Calculated properties

Crystal; Functional; Volume [Å³/atom]; experiment
gallium nitride GaN; DFT (PBEsol); 11.5; volume = 11.52 Å³/atom (diffraction)